Simulation summary

At the DFT (r2SCAN) level, In2Ga4P3As3 [P1] shows a theoretical widest gap near the Fermi level of 0.614 eV and a theoretical gap between filled and empty levels of 0.614 eV. In experiments on undoped Sb2S3 (orthorhombic stibnite, Pnma), the band gap is 1.7 eV (single crystal, optical absorption). According to evGW@r²SCAN, a substitutional Ge impurity at the S site (GeS) (2-fold site) in stibnite (Sb2S3) (site fraction 1/24) has a theoretical widest gap near the Fermi level of 1.327 eV and a theoretical gap between filled and empty levels of 1.327 eV. According to hybrid DFT (HSE06), a neutral Ga-on-Sb antisite (site 2 of 6) in InGa7Sb8 [Pmm2] (32-atom cell) has a theoretical widest gap near the Fermi level of 0.205 eV and a theoretical gap between filled and empty levels of 0.000 eV. According to hybrid DFT (HSE06), Ba2LaTaO6 [R-3] has a theoretical widest gap near the Fermi level of 5.186 eV and a theoretical gap between filled and empty levels of 5.186 eV. According to DFT-LDA, H6AlO4I [C2/c] has a theoretical widest gap near the Fermi level of 4.059 eV and a theoretical gap between filled and empty levels of 4.059 eV. At the hybrid DFT (HSE06) level, Be3ZnS3Se [R3m] shows a theoretical widest gap near the Fermi level of 2.509 eV and a theoretical gap between filled and empty levels of 2.509 eV. At the hybrid DFT (HSE06) level, a neutral Ag monovacancy (VAg) in FrAg2CuSe2 [C2/m] (24 atoms per supercell) shows a theoretical widest gap near the Fermi level of 2.375 eV, a theoretical gap between filled and empty levels of 0.058 eV, a net spin moment of the cell of 1 μB and a largest spin moment on one atom of 0.211 μB. At the SOGGA11-X level, a neutral Te interstitial in InGa3Te3S [P3m1] (32-atom cell) shows a theoretical widest gap near the Fermi level of 2.534 eV and a theoretical gap between filled and empty levels of 2.534 eV. According to hybrid DFT (HSE06), CaMg2Ti2O7 [Imm2] has a theoretical widest gap near the Fermi level of 3.967 eV and a theoretical gap between filled and empty levels of 3.967 eV. According to hybrid DFT (HSE06), Pd substituting for Sc in thortveitite (Sc2Si2O7) [C2/m] (10% Pd) has a theoretical widest gap near the Fermi level of 2.740 eV, a theoretical gap between filled and empty levels of 2.740 eV, a net spin moment of the cell of 1 μB and a largest spin moment on one atom of 0.654 μB. According to hybrid DFT (HSE06), Sc2Ag2SnS6 [C2/m] has a theoretical widest gap near the Fermi level of 1.503 eV and a theoretical gap between filled and empty levels of 1.503 eV. According to hybrid DFT (HSE06), a neutral Se vacancy (site 3 of 4) in HgZn3Se4 [P3m1] (32-atom cell) has a theoretical widest gap near the Fermi level of 1.491 eV and a theoretical gap between filled and empty levels of 1.491 eV. At the r²SCAN0 level, Ti3Pt3Ge2Si [Imm2] shows a theoretical widest gap near the Fermi level of 2.491 eV and a theoretical gap between filled and empty levels of 2.491 eV. At the revM11 level, a substitutional In impurity at the Ga site (InGa) (site 2 of 3) in Ga6AlSb7 [Imm2] (site fraction 1/12) shows a theoretical widest gap near the Fermi level of 4.559 eV and a theoretical gap between filled and empty levels of 4.559 eV. Experimentally, undoped AgAlO2 (Pna21) has a band gap of 2.95 eV (powder). At the hybrid DFT (HSE06) level, In substituting for Al in AgAlO2 [Pna21] (1 in 8) shows a theoretical widest gap near the Fermi level of 2.134 eV and a theoretical gap between filled and empty levels of 2.134 eV. Experiment gives SrGd2O4 (Pnma) an ordered moment of 6.8 μB (for Gd, 1.6 K, powder neutron diffraction). According to hybrid DFT (HSE06), SrGd2O4 [Fd-3m] has a theoretical widest gap near the Fermi level of 4.910 eV, a theoretical gap between filled and empty levels of 4.910 eV and a largest spin moment on one atom of 6.840 μB. According to hybrid DFT (HSE06), a substitutional Sc impurity at the Zn site (ScZn) in kesterite-type Cu2ZnSnS4 (site fraction 1/4) has a theoretical widest gap near the Fermi level of 1.185 eV and a theoretical gap between filled and empty levels of 0.000 eV. At the DD-r²SCANH level, a neutral Pd vacancy in Cs2PdHgBr6 [I4/mmm] (40-atom cell) (remark: doubtful: a hybrid seldom loses a moment, so this one has probably kept a false state from its start) shows a theoretical widest gap near the Fermi level of 0.909 eV, a net spin moment of the cell of 0.000 μB and a largest spin moment on one atom of 0.000 μB. At the hybrid DFT (HSE06) level, a substitutional Ge impurity at the P site (GeP) in NaScP2S6 [Fdd2] (12.5% Ge-doped) shows a theoretical widest gap near the Fermi level of 2.707 eV, a theoretical gap between filled and empty levels of 0.760 eV, a net spin moment of the cell of 1 μB and a largest spin moment on one atom of 0.095 μB. According to r²SCAN0, Ge substituting for Sn in SrSnTeO6 [P312] (1 in 6) has a theoretical widest gap near the Fermi level of 6.073 eV and a theoretical gap between filled and empty levels of 6.073 eV. At the DFT (r2SCAN) level, a substitutional Si impurity at the Al site (SiAl) in CsAlTe2 [I4/mcm] (site fraction 1/8) shows a theoretical widest gap near the Fermi level of 1.284 eV and a theoretical gap between filled and empty levels of 0.267 eV. According to PBE0-1/3, a neutral Ba vacancy (12-fold site) in Ba2CuTeO6 [C2/m] (40-atom cell) (remark: doubtful) has a theoretical widest gap near the Fermi level of 2.571 eV. At the r²SCANh level, Cd2SPo [I-42d] shows a theoretical widest gap near the Fermi level of 0.852 eV and a theoretical gap between filled and empty levels of 0.852 eV. At the hybrid DFT (HSE06) level, Pb substituting for Ag in Sr2AgO2Br [R-3m] (1 in 4) shows a theoretical widest gap near the Fermi level of 1.511 eV, a theoretical gap between filled and empty levels of 0.836 eV, a net spin moment of the cell of 1 μB and a largest spin moment on one atom of 0.226 μB. At the r²SCAN+SOC level, a substitutional Sb impurity at the Sn site (SbSn) in GeSiCSn [I212121] (site fraction 1/8) shows a theoretical widest gap near the Fermi level of 0.361 eV and a theoretical gap between filled and empty levels of 0.000 eV. According to hybrid DFT (HSE06), a substitutional Ir impurity at the Ni site (IrNi) in a sheet of NiS2 (site fraction 1/8) has a theoretical widest gap near the Fermi level of 1.669 eV and a theoretical gap between filled and empty levels of 0.000 eV. At the r²SCAN50 level, a neutral Si vacancy in CaH2ZnSiO5 [Cc] (40-atom cell) shows a theoretical widest gap near the Fermi level of 5.505 eV, a theoretical gap between filled and empty levels of 5.505 eV, a net spin moment of the cell of 2 μB and a largest spin moment on one atom of 0.843 μB. According to hybrid DFT (HSE06), a neutral Si monovacancy (VSi) in SnGe2SiO8 [P2/m] (48 atoms per supercell) has a theoretical widest gap near the Fermi level of 1.883 eV, a theoretical gap between filled and empty levels of 1.805 eV, a net spin moment of the cell of 4 μB and a largest spin moment on one atom of 0.718 μB. According to HISS, a substitutional Mn impurity at the Ge site (MnGe) (site 2 of 2) in alpha-Ge3N4 (site fraction 1/12) (remark: doubtful) has a theoretical widest gap near the Fermi level of 2.262 eV. In experiments on undoped As2Te3 (amorphous), the optical gap is 0.83 eV (298 K, Tauc gap). According to DFT (r2SCAN), a substitutional Zr impurity at the Te site (ZrTe) (6-fold site) in beta-As2Te3 (site fraction 1/21) (remark: doubtful: the k-points may have missed a band edge, or a crossing of bands) has a theoretical widest gap near the Fermi level of 0.265 eV and a theoretical gap between filled and empty levels of 0.265 eV. At the DFT (PBEsol) level, Cs3GaP2 [P21/c] shows a theoretical widest gap near the Fermi level of 1.084 eV and a theoretical gap between filled and empty levels of 1.084 eV. In the lab, undoped PbO (α, P4/nmm) shows a band gap of 1.96 eV (direct). At the hybrid DFT (HSE06) level, a substitutional Bi impurity at the Pb site (BiPb) in PbO [I4/m] (site fraction 1/12) shows a theoretical widest gap near the Fermi level of 1.846 eV and a theoretical gap between filled and empty levels of 0.000 eV.